C16 FeZr2: theory against experiment

Lattice constant c. Calculations give 5.649 Å with PBEsol and 5.748 Å with r2SCAN. Experiment gives 5.596 Å (diffraction).

Volume. Calculations give 18.46 Å³/atom with HSE06, 17.96 Å³/atom with PBEsol, 18.69 Å³/atom with PBE, 18.21 Å³/atom with vdW-DF3-opt2, 18.37 Å³/atom with MS2, 17.94 Å³/atom with PET-OMAD-S (machine-learned potential), 18.73 Å³/atom with PET-OMat-S (machine-learned potential), 18.54 Å³/atom with MACE-MPA-0 (machine-learned potential), 18.81 Å³/atom with SevenNet-0 (machine-learned potential), 18.57 Å³/atom with r2SCAN, 17.46 Å³/atom with LDA and 18.57 Å³/atom with HISS. Experiment gives 19.01 Å³/atom (diffraction).